[LDA] PbSiPAs (space group No. 160) (remark: doubtful): near-Fermi-level density of states (DOS, window half-width ≈ 0.2 eV) = 0.276 states/eV per atom
[revPBE] SnMoS2Se2 (space group P3m1) (remark: doubtful): near-Fermi-level density of states (DOS, window half-width ≈ 0.2 eV) = 0.236 states/eV per atom
[r²SCAN] AgCuAl (space group No. 107), at 16 GPa: near-Fermi-level density of states (DOS, window half-width ≈ 0.2 eV) = 0.195 states/eV per atom, mean Fermi speed = 11.67 10⁵ m/s
[r²SCAN] TaRe (space group No. 65): near-Fermi-level density of states (DOS, window half-width ≈ 0.2 eV) = 0.463 states/eV per atom, mean Fermi speed = 7.163 10⁵ m/s
[r²SCAN] ZrTa4C5 (space group No. 166), -3% biaxial strain in the (0001) plane: near-Fermi-level density of states (DOS, window half-width ≈ 0.2 eV) = 0.258 states/eV per atom
[PBEsol] Hf2Ni2Al (space group No. 127), +1.6% biaxial strain in the (001) plane: near-Fermi-level density of states (DOS, window half-width ≈ 0.2 eV) = 0.602 states/eV per atom
[PBEsol] AuBeSb (space group No. 186): near-Fermi-level density of states (DOS, window half-width ≈ 0.2 eV) = 0.133 states/eV per atom, arithmetic mean of the Voigt and Reuss shear moduli = 24.39 GPa, VRH Young's modulus = 65.71 GPa, elastic modulus C11 = 128.3 GPa, elastic modulus C12 = 74.45 GPa, elastic modulus C13 = 42.31 GPa
[optB88-vdW] CSi7 (space group P-43m) (remark: doubtful): near-Fermi-level density of states (DOS, window half-width ≈ 0.2 eV) = 0.025 states/eV per atom
[LAK] Ti4CN3 (space group C2/m), +1.6% uniaxial strain along [100]: near-Fermi-level density of states (DOS, window half-width ≈ 0.2 eV) = 0.347 states/eV per atom
[PBEsol] Fe2Pt3Co3 (space group No. 99): near-Fermi-level density of states (DOS, window half-width ≈ 0.2 eV) = 0.799 states/eV per atom, spin polarization near the Fermi level = -41.03 %, largest single-site spin moment (m_max) = 2.875 μB
[vdW-DF-cx] WZrSeTe3 (space group No. 156): near-Fermi-level density of states (DOS, window half-width ≈ 0.2 eV) = 0.319 states/eV per atom
[LDA] MnPtNi6 (space group P4/mmm), at 20 GPa: near-Fermi-level density of states (DOS, window half-width ≈ 0.2 eV) = 1.650 states/eV per atom, spin polarization near the Fermi level = -16.27 %, largest single-site spin moment (m_max) = 2.614 μB
[LAK] Co2Cu3 (space group R-3m): near-Fermi-level density of states (DOS, window half-width ≈ 0.2 eV) = 0.471 states/eV per atom, spin polarization near the Fermi level = -45.50 %, largest single-site spin moment (m_max) = 1.963 μB
[revPBE] CrNbSe4, two-dimensional crystal, -1.2% biaxial strain in its plane: near-Fermi-level density of states (DOS, window half-width ≈ 0.2 eV) = 0.252 states/eV per atom, spin polarization near the Fermi level = 22.14 %, largest single-site spin moment (m_max) = 2.824 μB
[PBEsol] CoAgZn2 (space group P4/mmm), -0.5% biaxial strain in the (001) plane (remark: doubtful): near-Fermi-level density of states (DOS, window half-width ≈ 0.2 eV) = 0.537 states/eV per atom
[BLYP] L12 Pt3Ga (space group No. 221) (remark: doubtful): near-Fermi-level density of states (DOS, window half-width ≈ 0.2 eV) = 0.793 states/eV per atom
[PBEsol] Sm2O3 (space group No. 164), on the lattice of Nd2O3: near-Fermi-level density of states (DOS, window half-width ≈ 0.2 eV) = 2.605 states/eV per atom, spin polarization near the Fermi level = 100 %, largest single-site spin moment (m_max) = 5.024 μB
[vdW-DF-cx] Ga4PbSi (space group No. 160): near-Fermi-level density of states (DOS, window half-width ≈ 0.2 eV) = 0.441 states/eV per atom
[r2SCAN+rVV10] Ga2Se2Te (space group R3m): near-Fermi-level density of states (DOS, window half-width ≈ 0.2 eV) = 0.260 states/eV per atom
[PBE] rock-salt NiO (remark: doubtful): near-Fermi-level density of states (DOS, window half-width ≈ 0.2 eV) = 0.945 states/eV per atom, mean Fermi speed = 4.106 10⁵ m/s, arithmetic mean of the Voigt and Reuss shear moduli = 49.84 GPa, VRH Young's modulus = 138.5 GPa, elastic modulus C11 = 295.1 GPa, elastic modulus C12 = 165.7 GPa; vs lab value: shear modulus = 90.8 GPa (at 298 K, from the elastic constants), Young's modulus = 231.9 GPa (single crystal, 298 K), C11 = 270 GPa, C12 = 125 GPa
[PBE] FePd (space group No. 194), +2% biaxial strain in the (0001) plane, other dimensions held: near-Fermi-level density of states (DOS, window half-width ≈ 0.2 eV) = 0.857 states/eV per atom, mean Fermi speed = 3.461 10⁵ m/s, spin polarization near the Fermi level = -66.20 %, largest single-site spin moment (m_max) = 3.026 μB; vs lab value: unstrained FePd (P4/mmm): ordered moment = 3.01 μB (powder, for Fe, neutron diffraction at room temperature)
[PBE] Ag4In2SnSb (space group No. 25), at 6 GPa: near-Fermi-level density of states (DOS, window half-width ≈ 0.2 eV) = 0.382 states/eV per atom
[PBE] V2GeSn (space group No. 160): near-Fermi-level density of states (DOS, window half-width ≈ 0.2 eV) = 0.905 states/eV per atom, mean Fermi speed = 3.025 10⁵ m/s, elastic modulus C11 = 67.80 GPa, elastic modulus C12 = 122.7 GPa, elastic modulus C13 = 35.77 GPa, elastic modulus C33 = 111.6 GPa
[WC] L10 TiGa: near-Fermi-level density of states (DOS, window half-width ≈ 0.2 eV) = 0.683 states/eV per atom, mean Fermi speed = 4.276 10⁵ m/s
[rev-vdW-DF2] PtCo2Si6 (space group No. 164): near-Fermi-level density of states (DOS, window half-width ≈ 0.2 eV) = 0.258 states/eV per atom
[PBE] Fe5Co4Pd (space group No. 83): near-Fermi-level density of states (DOS, window half-width ≈ 0.2 eV) = 0.907 states/eV per atom, spin polarization near the Fermi level = -69.11 %, largest single-site spin moment (m_max) = 2.778 μB
[PBE] Ge2SiC (space group No. 25), +2% uniaxial strain along [010], other dimensions held: near-Fermi-level density of states (DOS, window half-width ≈ 0.2 eV) = 0.223 states/eV per atom, mean Fermi speed = 8.796 10⁵ m/s, uniaxial normal stress (compression negative) = 3.484 GPa
[PBE] Mn3NiN (space group No. 123), +0.5% uniaxial strain along [110]: near-Fermi-level density of states (DOS, window half-width ≈ 0.2 eV) = 0.859 states/eV per atom, spin polarization near the Fermi level = 55.74 %, largest single-site spin moment (m_max) = 3.404 μB
[PBEsol] Nb2CS2, sheet, +1% uniaxial strain along a shortest lattice vector: near-Fermi-level density of states (DOS, window half-width ≈ 0.2 eV) = 0.281 states/eV per atom, E_strain = 1.076 meV atom⁻¹, 2D uniaxial stress σ (positive in tension) = 2.076 N/m
[LDA (VWN)] NiAs-type CrTe: near-Fermi-level density of states (DOS, window half-width ≈ 0.2 eV) = 0.667 states/eV per atom, spin polarization near the Fermi level = 37.38 %, largest single-site spin moment (m_max) = 3.492 μB; vs lab value: ordered moment = 2.45 μB (NiAs type, for Cr)
[PBEsol] SnSb2Se2Te2 (space group R-3m), +1.6% biaxial strain in the (0001) plane, other dimensions held: near-Fermi-level density of states (DOS, window half-width ≈ 0.2 eV) = 0.232 states/eV per atom, E_strain = 5.079 meV atom⁻¹, direction-averaged in-plane stress σ_ip (positive for tension) = 1.805 GPa
[PBE] TiPdSi2 (space group P21/m), +3.6% shear strain between [001] and [010]: near-Fermi-level density of states (DOS, window half-width ≈ 0.2 eV) = 0.330 states/eV per atom